DFT results

Q: What does DFT (PBEsol) give for Ta2VC3 [I4/mmm] (+1.5% biaxial strain in the (001) plane)?
A: The DOS within ~0.2 eV of E$_F$ is 0.444 states/eV per atom, the E$_{strained}$ − E$_{unstrained}$ is 11.68 meV/atom and the half-trace of the in-plane stress tensor (compression negative) is 11.43 GPa.

Q: What does rev-vdW-DF2 give for CHfSiSn [Pmm2]?
A: The DOS within ~0.2 eV of E$_F$ is 0.711 states/eV per atom and the mean Fermi velocity ⟨v$_F$⟩ is 3.411 10⁵ m/s.

Task: estimate the r2SCAN meta-GGA result for AgInSe2 [R3m].
Answer: DOS within ~0.2 eV of E$_F$ 0.159 states/eV per atom and energy difference ΔE with respect to the I$\bar{4}$2d phase 83.08 meV/atom

Q: What does LAK give for Ti2CdN2 [P4mm]?
A: The DOS within ~0.2 eV of E$_F$ is 0.521 states/eV per atom.

Q: What does DFT (PBE) give for Hf$_2$NS [P4/mmm]?
A: The DOS within ~0.2 eV of E$_F$ is 0.512 states/eV per atom and the mean Fermi velocity ⟨v$_F$⟩ is 8.092 10⁵ m/s.

Task: estimate the DFT (PBE) result for Al$_2$As$_3$Sc [P$\bar{6}$m2].
Answer: DOS within ~0.2 eV of E$_F$ 0.229 states/eV per atom

Q: What does DFT (PBEsol) give for Ba$_2$NbS$_6$Ti [P$\bar{3}$m1] (-1.6% [1$\bar{1}$00] uniaxial strain) (remark: doubtful)?
A: The DOS within ~0.2 eV of E$_F$ is 0.112 states/eV per atom.

Q: What does WC give for HfN$_3$Zr$_2$ [P$\bar{3}$m1] (biaxially strained by -3% in the (0001) plane)?
A: The DOS within ~0.2 eV of E$_F$ is 0.291 states/eV per atom.

Q: What does DFT (PBE) give for Mg2Cd [Cmcm]?
A: The DOS within ~0.2 eV of E$_F$ is 0.318 states/eV per atom.

Q: What does DFT-LDA give for AlCFe$_3$ [Pm$\bar{3}$m] (in the unit cell of Ti$_3$AlC)?
A: The DOS within ~0.2 eV of E$_F$ is 1.098 states/eV per atom, the spin polarization near the Fermi level is -56.22 % and the maximum site-projected spin moment is 2.023 Bohr magnetons.

Q: What does RPBE give for Mo$_3$Sb$_2$ [R$\bar{3}$m] (P = 3 GPa)?
A: The DOS within ~0.2 eV of E$_F$ is 0.755 states/eV per atom.

Task: estimate the LDA (VWN) result for CaCu5-type SrCu5 [P6/mmm] (-1% biaxial strain in the (0001) plane).
Answer: DOS within ~0.2 eV of E$_F$ 0.498 states/eV per atom

Q: What does rVV10 give for H$_3$InSr [Pm$\bar{3}$m]?
A: The DOS within ~0.2 eV of E$_F$ is 0.330 states/eV per atom.

Q: What does DFT (PBEsol) give for BiKO$_3$ [Pm$\bar{3}$m] (in the unit cell of KNbO$_3$) (remark: doubtful)?
A: The DOS within ~0.2 eV of E$_F$ is 0.159 states/eV per atom and the elastic stiffness constant C$_{11}$ is 476.3 GPa.

Q: What does DFT (PBEsol) give for CoRu$_3$ [P$\bar{6}$m2] (biaxially strained by +1% in the (0001) plane) (remark: doubtful)?
A: The DOS within ~0.2 eV of E$_F$ is 1.224 states/eV per atom, the mean Fermi velocity ⟨v$_F$⟩ is 3.537 10⁵ m/s, the half-trace of the in-plane stress tensor (compression negative) is 8.101 GPa and the spin polarization near the Fermi level is -12.78 %.

Q: What does PW91 give for Ag$_3$AuGaIn$_3$ [Amm2] (biaxially strained by -3% in the (010) plane)?
A: The DOS within ~0.2 eV of E$_F$ is 0.351 states/eV per atom.

Experiment gives Ni (Fm-3m) an ordered moment of 0.6 μB (for Ni, reduced to saturation at 0 K).
Task: estimate the revPBE result for Ni.
Answer: DOS within ~0.2 eV of E$_F$ 1.662 states/eV per atom, mean Fermi velocity ⟨v$_F$⟩ 2.860 10⁵ m/s, spin polarization near the Fermi level -79.19 % and maximum site-projected spin moment 0.705 Bohr magnetons

Q: What does DFT (PBEsol) give for a sheet of Nb$_2$SSe$_3$ (in the unit cell of Mo$_2$SSe$_3$)?
A: The DOS within ~0.2 eV of E$_F$ is 0.987 states/eV per atom.

Q: What does DFT (PBE) give for H2InTiO4 [Pm]?
A: The DOS within ~0.2 eV of E$_F$ is 0.381 states/eV per atom, the spin polarization near the Fermi level is 92.15 % and the maximum site-projected spin moment is 0.796 Bohr magnetons.

Q: What does DFT (PBEsol) give for C$_2$NbTa [R$\bar{3}$m]?
A: The DOS within ~0.2 eV of E$_F$ is 0.340 states/eV per atom, the mean Fermi velocity ⟨v$_F$⟩ is 7.467 10⁵ m/s, the G$_{VRH}$ is 221.1 GPa, the Young's modulus E in the Hill approximation is 542.8 GPa, the elastic stiffness constant C$_{11}$ is 611.5 GPa and the elastic stiffness constant C$_{12}$ is 172.5 GPa.

Task: estimate the WC result for GePt$_2$Ru$_2$Si$_3$ [Pm] (remark: doubtful).
Answer: DOS within ~0.2 eV of E$_F$ 0.122 states/eV per atom

Measurements on Al (Fm-3m) find a shear modulus of 26.5 GPa (fcc, polycrystal), a Young's modulus of 70 GPa (bulk), a Poisson's ratio of 0.33 (>99.5% pure) and a longitudinal speed of sound of 6.35 km/s (commercial purity 1100-O).
Q: What does DFT-LDA give for Al?
A: The DOS within ~0.2 eV of E$_F$ is 0.386 states/eV per atom, the G$_{VRH}$ is 34.49 GPa, the Young's modulus E in the Hill approximation is 91.14 GPa, the energy difference ΔE with respect to the P63/mmc phase is -14.95 meV/atom, the Voigt-Reuss-Hill Poisson ratio ν$_{VRH}$ is 0.321 and the longitudinal wave velocity of the polycrystalline aggregate is 6.800 km s⁻¹.

Q: What does AM05 give for Rh [Fm-3m]?
A: The DOS within ~0.2 eV of E$_F$ is 1.291 states/eV per atom and the mean Fermi velocity ⟨v$_F$⟩ is 6.174 10⁵ m/s.

Q: What does DFT (PBEsol) give for Al$_6$NbW [P4/mmm]?
A: The DOS within ~0.2 eV of E$_F$ is 0.408 states/eV per atom.

Q: What does rev-vdW-DF2 give for TaAsF [P3m1] (on the lattice of TaPF)?
A: The DOS within ~0.2 eV of E$_F$ is 0.731 states/eV per atom and the mean Fermi velocity ⟨v$_F$⟩ is 3.357 10⁵ m/s.

Task: estimate the revTPSS result for BeGeAs2 [R3m].
Answer: DOS within ~0.2 eV of E$_F$ 0.047 states/eV per atom

Task: estimate the AM05 result for PbV2SnO6 [Fm-3m].
Answer: DOS within ~0.2 eV of E$_F$ 0.350 states/eV per atom, spin polarization near the Fermi level 9.07 % and maximum site-projected spin moment 0.281 Bohr magnetons

Q: What does LDA+SOC give for AgRu$_2$Ta [Fm$\bar{3}$m] (P = 5 GPa)?
A: The DOS within ~0.2 eV of E$_F$ is 1.256 states/eV per atom and the mean Fermi velocity ⟨v$_F$⟩ is 3.113 10⁵ m/s.

Q: What does DFT (PBE) give for CoLa$_2$MnSi$_2$ [P$\bar{4}$m2]?
A: The DOS within ~0.2 eV of E$_F$ is 0.904 states/eV per atom, the spin polarization near the Fermi level is -38.28 % and the maximum site-projected spin moment is 1.020 Bohr magnetons.

Task: estimate the r2SCAN meta-GGA result for AlBr$_2$Pb$_2$Pd$_3$ [Imm2] (P = 1.5 GPa).
Answer: DOS within ~0.2 eV of E$_F$ 0.336 states/eV per atom

Task: estimate the r2SCAN meta-GGA result for AsIn$_2$N [R3m] (uniaxial strain ∥ [0001]: +2%, transverse dimensions constant).
Answer: DOS within ~0.2 eV of E$_F$ 0.141 states/eV per atom, E$_{strained}$ − E$_{unstrained}$ 3.961 meV/atom and tension-positive uniaxial stress 3.032 GPa

Task: estimate the LAK result for MoW [Cmmm] (biaxially strained by +1.5% in the (010) plane).
Answer: DOS within ~0.2 eV of E$_F$ 0.446 states/eV per atom, mean Fermi velocity ⟨v$_F$⟩ 7.879 10⁵ m/s and half-trace of the in-plane stress tensor (compression negative) 6.578 GPa